DFT-r2SCAN gives the Rh-Ag-Au compound RhAg₆Au₂ (Immm) a D_calc of 12.47 g/cm³, an average nearest-neighbor distance of 2.810 Å, a cell parameter a of 4.152 Å, a unit-cell edge length b of 8.521 Å, a cell parameter along the c axis of 8.614 Å and an average distance from Au to its 12 nearest neighbors of 2.893 Å.
DFT-HSE06 predicts that aluminum zirconium oxide (Al₂ZrO₅) (Cmcm) has a D_calc of 4.208 g/cm³, an average nearest-neighbor distance of 1.880 Å, a cell parameter a of 3.631 Å, a unit-cell edge length b of 9.518 Å, a cell parameter along the c axis of 10.29 Å and an average distance from Zr to its 6 nearest neighbors of 2.090 Å.
DFT-HSE06 predicts that barium bismuth sulfide (Ba₄Bi₂S) (I4/mmm) has a D_calc of 5.295 g/cm³, an average nearest-neighbor distance of 3.183 Å, a cell parameter a of 5.830 Å, a cell parameter along the c axis of 18.44 Å and an average distance from Ba to its 2 nearest neighbors of 3.149 Å.
DFT-r2SCAN gives lanthanum scandium lutetium sulfide (LaScLu₂S₆) (Pmn2₁) a D_calc of 5.269 g/cm³, an average nearest-neighbor distance of 2.641 Å, a cell parameter a of 9.821 Å, a unit-cell edge length b of 7.116 Å, a cell parameter along the c axis of 6.548 Å and an average distance from La to its 6 nearest neighbors of 2.965 Å.
DFT-r2SCAN gives the Mo-W-Al compound Mo₄WAl (C2/m) a D_calc of 10.61 g/cm³, an average nearest-neighbor distance of 2.689 Å, a cell parameter a of 9.892 Å, a unit-cell edge length b of 3.146 Å, a cell parameter along the c axis of 6.315 Å and a lattice parameter β (conventional cell) of 108.8 deg.
DFT-r2SCAN gives silver antimonide (Ag₃Sb) (P6₃/mmc) a D_calc of 9.526 g/cm³ and an average distance from Sb to its 12 nearest neighbors of 3.034 Å. Measurements on Ag3Sb (dyscrasite) find a density of 9.74 g/cm³ (natural mineral).
DFT-PBEsol gives the U-Ir-Ga compound U₂Ir₂Ga (P4/mbm) a D_calc of 16.16 g/cm³, an average nearest-neighbor distance of 2.706 Å, a cell parameter a of 7.351 Å, a cell parameter along the c axis of 3.537 Å and an average distance from Ga to its 14 nearest neighbors of 3.177 Å.
DFT-r2SCAN gives ordered Na₀.₂₅Li₀.₇₅N₃ (C2/m) a D_calc of 1.938 g/cm³, an average nearest-neighbor distance of 1.446 Å, a cell parameter a of 9.830 Å, a unit-cell edge length b of 6.720 Å, a cell parameter along the c axis of 6.487 Å and a lattice parameter β (conventional cell) of 122.1 deg.
DFT-r2SCAN predicts that the Mo-Pd-Cu-Ag compound MoPd₅CuAg (Fmm2) has a D_calc of 11.21 g/cm³, an average nearest-neighbor distance of 2.726 Å, an average distance from Ag to its 12 nearest neighbors of 2.775 Å and an average distance from Cu to its 12 nearest neighbors of 2.775 Å.
DFT-r2SCAN predicts that Pb4Sn4Se2TeS5 (Immm) has a D_calc of 6.642 g/cm³, an average nearest-neighbor distance of 2.983 Å, a cell parameter a of 8.503 Å, a unit-cell edge length b of 8.509 Å, a cell parameter along the c axis of 12.09 Å and an average distance from Te to its 6 nearest neighbors of 3.075 Å.
DFT-r2SCAN gives yttrium scandium carbide (YSc₅C₂) (C2/m) a D_calc of 3.426 g/cm³, an average nearest-neighbor distance of 2.307 Å, a cell parameter a of 5.842 Å, a unit-cell edge length b of 10.26 Å, a cell parameter along the c axis of 5.838 Å and a lattice parameter β (conventional cell) of 110.6 deg.
DFT-HSE06 predicts that Zn3SnSi2O9 (C2) has a D_calc of 3.990 g/cm³, an average nearest-neighbor distance of 1.748 Å, a cell parameter a of 8.197 Å, a unit-cell edge length b of 8.534 Å, a cell parameter along the c axis of 6.340 Å and a lattice parameter β (conventional cell) of 104.9 deg.
DFT-r2SCAN gives niobium nitride (Nb₂N₃) (Pnma) a D_calc of 7.571 g/cm³, an average nearest-neighbor distance of 2.116 Å, a cell parameter a of 8.230 Å, a unit-cell edge length b of 2.989 Å, a cell parameter along the c axis of 8.126 Å and an average distance from Nb to its 7 nearest neighbors of 2.175 Å. In the lab, it shows a = 8.206, b = 2.984, c = 8.133 Å (powder X-ray diffraction, on the paper's own axes).
DFT-r2SCAN predicts that Ta4Ir5 (I4/mmm) has a D_calc of 19.72 g/cm³, an average nearest-neighbor distance of 2.698 Å and an average distance from Ta to its 12 nearest neighbors of 2.861 Å.
DFT-HSE06 gives barium tin sulfide (BaSnS₃) (C2/m) a D_calc of 4.030 g/cm³, an average nearest-neighbor distance of 2.544 Å, a cell parameter a of 12.80 Å, a unit-cell edge length b of 9.596 Å, a cell parameter along the c axis of 4.728 Å and a lattice parameter β (conventional cell) of 91.34 deg. When BaSnS3 (monoclinic) is measured, the density is 4.14 g/cm³ (experimental).
DFT-r2SCAN gives ZrTi2N3 (P-62c) a D_calc of 5.424 g/cm³, an average nearest-neighbor distance of 2.053 Å, a cell parameter a of 5.265 Å, a cell parameter along the c axis of 5.841 Å, an average distance from Ti to its 3 nearest neighbors of 2.092 Å and an average distance from Zr to its 3 nearest neighbors of 2.208 Å.
DFT-r2SCAN gives the Hf-Ti-Ir-Ga compound HfTiIr₄Ga₂ (Cmmm) a D_calc of 15.75 g/cm³, an average nearest-neighbor distance of 2.697 Å, a cell parameter a of 5.846 Å, a unit-cell edge length b of 6.988 Å, a cell parameter along the c axis of 5.857 Å and an average distance from Ti to its 12 nearest neighbors of 2.765 Å.
DFT-r2SCAN predicts that Ta2V2Cr3W5Mo4 (I-42m) has a D_calc of 13.36 g/cm³, an average nearest-neighbor distance of 2.668 Å, a cell parameter a of 6.202 Å, a cell parameter along the c axis of 12.43 Å, an average distance from W to its 8 nearest neighbors of 2.689 Å and an average distance from Cr to its 8 nearest neighbors of 2.685 Å.
rev-vdW-DF2 gives Ti₂Br₃ClI₂ (Pm) a D_calc of 4.332 g/cm³, an average nearest-neighbor distance of 2.558 Å, a cell parameter a of 6.592 Å, a unit-cell edge length b of 6.020 Å, a cell parameter along the c axis of 6.737 Å and a lattice parameter β (conventional cell) of 116.4 deg.
DFT-HSE06 predicts that aluminum indium gallium phosphide (AlInGa₃P₅) (Cm) has a D_calc of 3.926 g/cm³, an average nearest-neighbor distance of 2.378 Å, a cell parameter a of 6.793 Å, a unit-cell edge length b of 19.66 Å, a cell parameter along the c axis of 6.794 Å and a lattice parameter β (conventional cell) of 109.4 deg.
DFT-r2SCAN predicts that Mg₂Cd₂SeTe₃ (Amm2) has a D_calc of 4.678 g/cm³, an average nearest-neighbor distance of 2.714 Å, a cell parameter a of 4.523 Å, a unit-cell edge length b of 9.062 Å, a cell parameter along the c axis of 12.73 Å and an average distance from Cd to its 4 nearest neighbors of 2.797 Å.
DFT-r2SCAN predicts that Ba4In2TeSe7 (P1) has a D_calc of 5.278 g/cm³, an average nearest-neighbor distance of 2.798 Å, a cell parameter a of 6.411 Å, a unit-cell edge length b of 7.885 Å, a cell parameter along the c axis of 9.539 Å and a mean nearest-neighbour (NN) separation for tellurium of 2.821 Å.
r²SCAN+D3(BJ) gives Ti2SnS2SeTe3 (P1) a D_calc of 5.289 g/cm³, an average nearest-neighbor distance of 2.585 Å, a cell parameter a of 6.443 Å, a unit-cell edge length b of 6.520 Å, a cell parameter along the c axis of 7.338 Å and an average distance from Ti to its 6 nearest neighbors of 2.639 Å.
r²SCAN+rVV10 predicts that Hf₂ZrSnSeS₇ (P1) has a D_calc of 5.115 g/cm³, an average nearest-neighbor distance of 2.546 Å, a cell parameter a of 7.335 Å, a unit-cell edge length b of 7.343 Å, a cell parameter along the c axis of 7.381 Å and an average distance from Se to its 3 nearest neighbors of 2.692 Å.
DFT-r2SCAN predicts that In2Ga2Al2N3AsP2 (P1) has a D_calc of 4.900 g/cm³, an average nearest-neighbor distance of 2.109 Å, a cell parameter a of 6.245 Å, a unit-cell edge length b of 6.254 Å, a cell parameter along the c axis of 6.985 Å and a mean nearest-neighbour (NN) separation for gallium of 1.977 Å.
DFT-r2SCAN gives the Cr-Pd-Pt compound CrPd₃Pt (Cm) a D_calc of 12.65 g/cm³, an average nearest-neighbor distance of 2.734 Å, an average distance from Pd to its 12 nearest neighbors of 2.761 Å and an average distance from Pt to its 12 nearest neighbors of 2.759 Å.
DFT-r2SCAN gives Ba2SrReO6 (I4/m) a D_calc of 6.824 g/cm³, an average nearest-neighbor distance of 2.140 Å, a cell parameter a of 6.009 Å, a cell parameter along the c axis of 8.686 Å, an average distance from Ba to its 6 nearest neighbors of 2.857 Å and an average distance from Sr to its 6 nearest neighbors of 2.413 Å.
DFT-r2SCAN gives hafnium vanadium nitride (Hf₃VN₄) (Pm-3m) (remark: not the ground state) a D_calc of 11.91 g/cm³, an average nearest-neighbor distance of 2.237 Å, a cell parameter a of 4.474 Å, an average distance from Hf to its 6 nearest neighbors of 2.237 Å and an average distance from V to its 6 nearest neighbors of 2.237 Å.
DFT-PBEsol predicts that RbK3Cl8 (P1) has a D_calc of 2.092 g/cm³, an average nearest-neighbor distance of 2.662 Å, a cell parameter a of 6.262 Å, a unit-cell edge length b of 6.263 Å, a cell parameter along the c axis of 10.10 Å and an average distance from K to its 7 nearest neighbors of 3.198 Å.
rev-vdW-DF2 gives lithium copper ruthenium bromide (LiCuRuBr₆) (R3) a D_calc of 5.005 g/cm³, an average nearest-neighbor distance of 2.533 Å, a cell parameter a of 6.478 Å, a cell parameter along the c axis of 17.83 Å, an average distance from Li to its 6 nearest neighbors of 2.660 Å and an average distance from Cu to its 6 nearest neighbors of 2.605 Å.
DFT-r2SCAN gives the Fe-Pt-Pd-Ni compound FePtPd₆Ni₈ (Cmmm) a D_calc of 11.05 g/cm³, an average nearest-neighbor distance of 2.570 Å, a cell parameter a of 5.352 Å, a unit-cell edge length b of 14.25 Å, a cell parameter along the c axis of 5.355 Å and an average distance from Pt to its 12 nearest neighbors of 2.630 Å.
DFT-HSE06 predicts that Ga₄Si₂TeSe (I-4) has a D_calc of 4.577 g/cm³, an average nearest-neighbor distance of 2.457 Å, a cell parameter a of 5.804 Å, a cell parameter along the c axis of 11.67 Å, an average distance from Te to its 4 nearest neighbors of 2.708 Å and an average distance from Se to its 4 nearest neighbors of 2.592 Å.